First-principles data

crystal  space group  system  theory  remark  result  measured
InGaAl2S5O  P1, no. 1  -1.5% biaxial strain parallel to (001)  GGA-PBEsol  -  cell parameter a 7.196 Å; lattice parameter b 7.641 Å; unit cell dimension c 7.882 Å; density 3.750 g/cm³; mean distance to the closest neighbouring atom 2.147 Å; min. In–1NN distance 2.085 Å  -
CdZnSSe  P3m1, no. 156  -  HSE06@PBE  -  calculated bandgap energy 1.7 eV  Cd0.5Zn0.5S0.5Se0.5 (wurtzite, P63mc): band gap 2.43 eV (film, 300 K, optical transmission)
Al  I41/amd, no. 141  -  r²SCAN  -  density 2.393 g/cm³; mean distance to the closest neighbouring atom 2.700 Å; cell parameter a 5.267 Å; unit cell dimension c 2.700 Å; mean distance between the aluminum site and the 6 closest atoms 2.712 Å  Al (fcc, Fm-3m): density 2.7 g/cm³
CdSn3O4  Pm-3m  -  GGA-PBEsol  doubtful  DOS within ~0.2 eV of E_F 0.130 states/eV per atom  -
SnOS  P213, no. 198  -  GGA-PBE  -  Hill shear modulus 11.92 GPa; E_VRH 34.28 GPa; C11 103.6 GPa; C12 87.66 GPa; C44 15.61 GPa; ν (Hill average) 0.439  -
In2NAs  Pmn21, no. 31  -  MACE-MPA-0 (machine-learned potential)  -  V/N 22 Å^3/atom  -
InGaAs2  P3m1, no. 156  -0.5% biaxial strain parallel to (0001)  GGA-PBEsol  -  V/N 26 Å^3/atom  -
cubic perovskite CsCaCl3  Pm-3m, no. 221  -  DFT-LDA  -  bulk modulus B 33 GPa  bulk modulus 25.3 GPa (cubic perovskite, 290 K, high-pressure neutron powder diffraction)
L21 AuCuZn2  -  -  revPBE  -  softest optical mode frequency at q = 0 (negative if unstable) 113.8 cm⁻¹  -
ScBiO2Te  I4mm, no. 107  -  r²SCAN0  -  calculated direct band gap 3.356 eV  -
Ga5AlN6  Cm  -  GGA-PBE  -  effective mass of electrons 0.18 m_e  -
HfZr3N4  Cmmm  -  GGA-PBE  -  cell parameter a 6.482 Å; lattice parameter b 9.166 Å; unit cell dimension c 3.238 Å; density 8.773 g/cm³; mean distance to the closest neighbouring atom 2.273 Å; min. Zr–1NN distance 2.291 Å  -
PbTi2SnO6  P4mm, no. 99  +0.75% biaxial strain parallel to (110)  GGA-PBEsol  -  V/N 13 Å^3/atom  -
TaRhCo2  P4/mmm  -  GGA-PBEsol  -  C13 200.1 GPa; C33 409.8 GPa; C44 196.0 GPa  -
LiCr3O8  Pnnm, no. 58  -  GGA-PBEsol  not the ground state  V/N 12 Å^3/atom  -
In3P2Sb  I-4m2  -  MACE-MPA-0 (machine-learned potential)  -  V/N 30 Å^3/atom  -